Computed values

At the optB88-vdW level, PdAuNiSn2 (#156) (+1% (10-10) biaxial strain) shows a volume of 19.5 Å^3/atom.

According to PBEsol, IrCoCuAl (#216) has a volume of 12.2 Å^3/atom.

According to r²SCAN, CdMgZn3STe4 (#8) has a volume of 28.8 Å^3/atom.

At the r²SCAN level, Cs2KRbPt2C4 (Cm) (-2% biaxial strain in the (010) plane) shows a volume of 26.7 Å^3/atom.

At the optPBE-vdW level, HfZrSnTe6 (P3m1) shows a volume of 33.1 Å^3/atom.

According to r²SCAN, Ni5SiAs (#123) has a volume of 11.6 Å^3/atom.

According to LDA, SiSn (#186) has a volume of 25.9 Å^3/atom.

According to OFR2, silver(II) sulfate (#2) has a volume of 13.4 Å^3/atom.

At the r²SCAN level, MgTaF6 (#225) shows a volume of 15.4 Å^3/atom.

At the r²SCAN level, Mg2Zn3Al (#166) shows a volume of 16.7 Å^3/atom.

According to PBEsol, gallium tantalate (#65) (+1% uniaxial strain parallel to [010]) has a volume of 10.9 Å^3/atom.

At the HSE06 level, Y2Pt6B (#225) shows a volume of 16.2 Å^3/atom.

When Ti3Ir (Pm-3n) is measured, the volume is 15.71 Å³/atom (diffraction). According to r²SCAN, A15 Ti3Ir (Pm-3n) has a volume of 15.6 Å^3/atom.

According to PBEsol, Ti2Nb2C3N (#65) has a volume of 10.4 Å^3/atom.

According to MACE-MPA-0 (machine-learned potential), Cs3TaS2Se2 (#42) (+1% (001) biaxial strain) has a volume of 40.5 Å^3/atom.

According to PET-OMAD-S (machine-learned potential), CdZn2SeTe2 (#3) (-1.2% uniaxial strain parallel to [010]) has a volume of 25.0 Å^3/atom.